DFT (LDA) predicts that RbCd4As3 (R-3m) (+1% biaxial strain in the (0001) plane) has a volume of 25.6 Å³/atom. Experimentally, unstrained RbCd4As3 (R-3m) has a volume of 26.70 Å³/atom (200 K, diffraction).
DFT (PBEsol) gives MoSi6W2 (C2/m) ((001)-plane biaxial strain: +1.5%) a lattice constant a of 8.582 Å, a lattice constant b of 3.253 Å, a lattice constant c of 9.568 Å, a density of 8.517 g/cm³, a mean distance to the nearest neighbour of 2.612 Å and a shortest distance from Mo to its first shell of neighbours of 2.610 Å.
DFT (r2SCAN) predicts that TaCo6Ge6 (P6/mmm) has an energy of formation of -0.09 eV/atom.
DFT (r2SCAN) predicts that CsCl-type CoFe ((001)-plane biaxial strain: -3%) has a density of states within about 0.2 eV of the Fermi level of 0.402 states/eV per atom, a mean Fermi velocity of 5.945 10⁵ m/s, a spin polarisation near the Fermi level of -37.66 % and a largest spin moment on one atom of 2.941 μB. In the lab, unstrained CoFe (Pm-3m) shows an ordered moment of 2.9 μB (for Fe).
DFT (PBEsol) gives NiPtSi2 (Pmn2_1) (under 6 GPa pressure) a longest distance from Si to its first shell of neighbours of 2.696 Å and a change in volume of -3.018 %.
CHGNet 0.3.0+D3(BJ) (machine-learned potential) predicts that Ag2In4LiNaS8 (C2) ((001)-plane biaxial strain: +3%) has an energy relative to the unstrained cell of 1.779 meV/atom and a mean in-plane stress, positive in tension of 0.431 GPa.
rev-vdW-DF2 predicts that PbGeO2 (Cm) has a calculated band gap of 1.50 eV.
SevenNet-l3i5 (machine-learned potential) predicts that Al2LaO6Y (P4/mmm) ([001] axis strained uniaxially by +1.6%) (remark: without LO-TO splitting) has a top optical phonon of 756 cm-1.
DFT (PBEsol) predicts that Al2N3Sc (P3m1) has a static permittivity of 10.8.
DFT (PBE) predicts that Fe3Co2 (C2/m) (-1% biaxial strain in the (010) plane) has a density of states within about 0.2 eV of the Fermi level of 0.651 states/eV per atom, a spin polarisation near the Fermi level of -55.77 %, a largest spin moment on one atom of 2.602 μB, an energy relative to the unstrained cell of 2.010 meV/atom and a mean in-plane stress, positive in tension of -2.457 GPa.
MACE-MPA-0 (machine-learned potential) gives Cs4I12SnTi (R-3m) a bulk modulus of 7 GPa.
DFT (PBE) gives Co3NiSi8 (Cmmm) ((010)-plane biaxial strain: -0.8%) a lattice constant a of 7.523 Å, a lattice constant b of 10.86 Å, a lattice constant c of 3.766 Å, a density of 4.969 g/cm³, a mean distance to the nearest neighbour of 2.309 Å and a shortest distance from Co to its first shell of neighbours of 2.301 Å.
DFT (PBEsol) gives a two-dimensional crystal of SSeSn (uniaxial strain of +2.4% parallel to the shortest primitive vector) (remark: doubtful) an electron affinity of 5.57 eV.
DFT (PBEsol) predicts that Fe2AlO4 spinel (Fd-3m) (+1.2% shear strain between [001] and [110]) has a density of states within about 0.4 eV of the Fermi level of 0.430 states/eV per atom, a largest spin moment on one atom of 3.791 μB, an energy relative to the unstrained cell of 0.379 meV/atom and a shear stress of 0.886 GPa.
rev-vdW-DF2 gives MoSSeTe2W (P3m1) ([11-20] axis strained uniaxially by -1.6%) a volume of 21.8 Å³/atom.
DFT (PBEsol) gives AlLaO7Si2 (C2) an energy of formation of -3.00 eV/atom.
DFT (PBEsol) predicts that AlGaRu2 (Fm-3m) has a density of states within about 0.2 eV of the Fermi level of 0.820 states/eV per atom, a mean Fermi velocity of 5.067 10⁵ m/s, a shear modulus (Hill average) of 110.9 GPa, a Young's modulus (Hill average) of 285.9 GPa, an elastic constant C11 of 335.5 GPa and an elastic constant C12 of 169.8 GPa.
DFT (r2SCAN) predicts that In2Se4Zn (Fd-3m) has a volume of 24.9 Å³/atom. In experiments on In2Se4Zn (I-4), the volume is 26.60 Å³/atom (diffraction).
DFT (PBE) gives Al2Mg (I4/mmm) (under 4 GPa pressure) a calculated band gap of 0.00 eV.
DFT (LDA) gives hexagonal Laves phase Fe2Ti ((0001)-plane biaxial strain: -1.6%) a strain normal to the (0001) plane of 1.399 %.
DFT (PBEsol) predicts that In2RuFeO6 (R3) has a volume of 11.3 Å³/atom.
HSE06@PBE predicts that AlInO3 (P6_3/mmc) (constrained to the LuAlO3 lattice) has a calculated band gap of 3.64 eV.
DFT (PBEsol) gives GeSi3 (Pmn21) (+3% biaxial strain in the (010) plane) a calculated smallest direct gap of 0.240 eV.
GFN1-xTB (tight binding) predicts that Co2Ni3Si10 (I4/mmm) (-4.5% biaxial strain in the (001) plane, other dimensions held) has an energy relative to the unstrained cell of 55.24 meV/atom and a mean in-plane stress, positive in tension of -15.41 GPa.
DFT (PBEsol) predicts that Hf2O8TaY (I-4) has a mean electron mass of 1.87 m_e.
revPBE predicts that AgF4Mn (P-43m) (remark: doubtful) has a density of states within about 0.4 eV of the Fermi level of 0.554 states/eV per atom.
DFT (LDA) predicts that H2Na2OS (Pm) ([001] axis strained uniaxially by -0.8%) has a longest distance from O to its first shell of neighbours of 0.978 Å and a mean transverse strain of 0.304 %.
DFT (PBEsol) gives CrSeTe (P3m1) (+1.5% shear strain between [0001] and [11-20]) a net moment of 0.78 μB/atom.
HSE06@PBE gives a two-dimensional crystal of BN a calculated smallest direct gap of 6.123 eV.
PET-MAD-S 1.6 (machine-learned potential) predicts that AgLuS2 (R-3m) has a lowest optical phonon at the zone centre (negative if imaginary) of 38.46 cm⁻¹.
DFT (PBE) gives Hg2S6SeZn5 (R3m) an energy of formation of -0.57 eV/atom.
PET-MAD-S 1.6 (machine-learned potential) predicts that AgCl6Li5 (P-3m1) (remark: without LO-TO splitting) has a top optical phonon of 398 cm-1.